Calculated properties

Calculations on SrSi2Ge in P4/mmm (at 0.5 GPa) with PBE+SOC (remark: doubtful) yield a density of states within about 0.2 eV of the Fermi level of 0.262 states/eV per atom and a mean Fermi velocity of 6.390 10⁵ m/s.
Calculations on tetragonal LiGaS2 (lithium thiogallate) in P-4m2, tetragonal with PBEsol yield a density of 2.945 g/cm³ and a mean distance to the nearest neighbour of 2.329 Å. Experiment gives LiGaS2 (Pna21) a density of 2.94 g/cm³ (calculated X-ray density).
Calculations on B2 W0.5Mo0.5 in Pm-3m, cubic with MS2 (remark: doubtful: it includes the strain energy of another functional's geometry) yield an energy relative to the P21/m structure of -8.68 meV/atom.
With PBEsol, we obtain for cubic Cs2NaFeF6 (cesium sodium iron fluoride) in Fm-3m, cubic (-3% (001) biaxial strain) a net moment of 0.50 μB/atom.
Calculations on hexagonal PbZnS2 (lead zinc sulfide) in P-6m2, hexagonal with rev-vdW-DF2 yield a volume of 28.3 Å³/atom.
With PET-OMat-S (machine-learned potential), we obtain for rhombohedral AgFeOTe in R3m, rhombohedral (remark: not the ground state; without LO-TO splitting) a top optical phonon of 477 cm-1.
Calculations on cubic Mo (molybdenum) in Im-3m, cubic (under an applied pressure of 6 GPa) with PBE yield a volume of 15.4 Å³/atom. As measured, Mo (Im-3m) at ambient pressure has a volume of 15.57 Å³/atom (diffraction).
With HSEsol, we obtain for monoclinic ordered Sb2S1.5Te1.5 in C2/m, monoclinic (+2% (001) biaxial strain) (remark: doubtful: the step to a band edge, which was taken from another method's bands, may not hold here) a calculated band gap of 0.00 eV.
Calculations on orthorhombic TaHfWC3 (tantalum hafnium tungsten carbide) in Imm2, orthorhombic with PBE yield a volume of 11.3 Å³/atom.
Calculations on monoclinic Ga5AlN6 (gallium aluminum nitride) in Cm, monoclinic (under an applied pressure of 7.5 GPa) with PBE yield a volume of 11.1 Å³/atom.
Calculations on a two-dimensional crystal of As2S3 (arsenic trisulfide) (uniaxial strain εyy = +2%, y in-plane and ⊥ shortest lattice vector) with PBEsol (remark: without LO-TO splitting) yield a top optical phonon of 398 cm-1.
With PBEsol, we obtain for tetragonal CaPd2As2 (calcium palladium arsenide) in I4/mmm, tetragonal (-4.5% (001) biaxial strain) a lowest optical phonon at the zone centre (negative if imaginary) of 65.78 cm⁻¹.
With vdW-DF, we obtain for tetragonal Sr2CuO4 (strontium copper oxide) in I4/mmm, tetragonal (+3% strain along [001], no Poisson relaxation) a calculated band gap of 0.00 eV.
Calculations on VNiGe in Pnma with PBE yield a volume of 13.1 Å³/atom.
Calculations on rhombohedral ordered AlP0.5As0.5 in R3m, rhombohedral with PBEsol yield a hole mass (harmonic mean over directions) of 0.305 m_e, a shear modulus (Hill average) of 42.49 GPa, a Young's modulus (Hill average) of 108.1 GPa, an elastic constant C11 of 144.2 GPa and an elastic constant C12 of 51.16 GPa.
Calculations on L12 PtNi3 in Pm-3m with WC yield a net moment of 0.62 μB/atom. When it is measured, the saturation moment per atom is 0.415 μB (Cu3Au type, 0 K, ordered state).